DFT results

At the r²SCAN level, CaMgTi$_{4}$O$_{10}$ (Amm2) (-1% uniaxial strain parallel to [001]) shows an atomic volume of 14 Å³/atom.
At the GGA-PBEsol level, Sr$_{2}$CoAsO$_{6}$ (I4/m) (remark: not the ground state) shows a formation energy per atom of -2.0 eV/atom.
According to GW (G₀W₀@PBEsol), ScGaO$_{3}$ (P6$_{3}$/mmc) (fixed ScInO$_{3}$ cell) has a computed direct gap E$_{g}$,dir of 2.610 eV.
According to PBEsol+SOC, TiCrIrZn (F$\bar{4}$3m) (-1% uniaxial strain parallel to [001]) has a density of states N(E) averaged over approximately E$_{F}$ ± 0.2 eV of 0.274 states/eV per atom, a highest spin moment of any atom of 2.794 μ_B and a highest atom-resolved orbital moment m$_{L}$ in absolute value of 0.043 μ_B.
At the HSE06+D3 level, beta-acetonitrile (ethanenitrile) (at p = 2 GPa) shows an effective mass of electrons of 1.03 m₀.
According to WC, Ru$_{2}$SiGe (P3m1) (remark: doubtful: it includes the strain energy of another functional's geometry) has a formation energy per atom of -0.4 eV/atom.
According to rev-vdW-DF2, zirconium(IV) oxide (R$\bar{3}$m) has a computed direct gap E$_{g}$,dir of 4.053 eV. Experimentally, ZrO2 (monoclinic, P21/c) has a smallest direct gap of 5.3 eV (electron energy loss spectroscopy).
According to r²SCAN, RhCo$_{7}$ (P$\bar{6}$m2) (+1.2% biaxial strain parallel to (11$\bar{2}$0)) has an atomic volume of 11 Å³/atom.
At the GGA-PBEsol level, La$_{2}$ScInN (P4/mmm) shows a bulk elastic modulus of 81 GPa.
According to MACE-MPA-0 (machine-learned potential), CoPtGeSi$_{3}$ (R3m) has a bulk elastic modulus of 156 GPa.
At the PBEsol+DMFT level, Rb$_{2}$CoF$_{4}$ (I4/mmm) (-2% uniaxial strain parallel to [110]) shows a maximum long-time d-shell magnetic moment in the paramagnetic phase of 2.929 μ_B and a largest equal-time local magnetic moment of any d shell of 2.941 μ_B.
According to SevenNet-l3i5 (machine-learned potential), FeNi$_{4}$Zn$_{3}$ (P4/mmm) (+1% biaxial strain parallel to (001)) has an E$_{strained}$ − E$_{unstrained}$ of 0.616 meV/atom and a mean in-plane stress σ$_{∥}$ (positive = tensile) of 0.796 GPa.
At the GGA-PBEsol level, Ce2NOCl (P3m1) (P3m1 order with 100% unlike pairs) shows a magnetic moment per atom of 0.4 μB per atom.
At the HSE12s+SOC level, dihafnium sulfide (P6$_{3}$/mmc) (-0.8% uniaxial strain parallel to [1$\bar{1}$00]) (remark: doubtful) shows a density of states N(E) averaged over approximately E$_{F}$ ± 0.2 eV of 0.377 states/eV per atom.
At the GGA-PBEsol level, RuCuF$_{6}$ (P$\bar{3}$1c) (remark: without LO-TO splitting) shows a top zone-centre optical mode of 609 1/cm.
According to r²SCAN, CoPt$_{2}$Pd (P4/mmm) (up-down-up-down spin configuration) has a highest spin moment of any atom of 2.162 μ_B.
According to LDA, AlBN$_{2}$ (P3m1) (+1.5% biaxial strain parallel to (0001)) has an E$_{strained}$ − E$_{unstrained}$ of 6.378 meV/atom and a mean in-plane stress σ$_{∥}$ (positive = tensile) of 8.289 GPa.
At the r²SCAN level, iron monoaluminide (Pm$\bar{3}$m) (+0.8% biaxial strain parallel to (111)) (remark: doubtful: the cell's symmetry or starting geometry may have kept it from a lower structure) shows a magnetic moment per atom of 1.0 μB per atom.
According to r²SCAN+rVV10, tungsten(IV) telluride (P$\bar{6}$m2) (remark: doubtful) has an effective mass of electrons of 0.45 m₀.
At the GGA-PBEsol level, Cr$_{2}$InC (R3m) shows an atomic volume of 12 Å³/atom.
At the SOGGA level, CaAuCd$_{3}$ (I4mm) shows a density of states N(E) averaged over approximately E$_{F}$ ± 0.2 eV of 0.466 states/eV per atom.
According to HSE03, LaLuRu$_{2}$O$_{6}$ (R3) has a magnetic moment per atom of 0.2 μB per atom.
According to r²SCAN, MnFe4Co2Pt (I4/mmm) (on the lattice of MnFe4Co2Ni) has a density of states N(E) averaged over approximately E$_{F}$ ± 0.2 eV of 0.423 states/eV per atom, a spin polarization around the Fermi energy of -27.19 %, a highest spin moment of any atom of 2.986 μ_B and an orbital magnetic moment μ$_{L}$ of the most magnetic species of 0.051 μ_B.
According to GGA-PBEsol, PuNi3 (Pm-3m) (remark: doubtful) has a magnetic moment per atom of 1.1 μB per atom.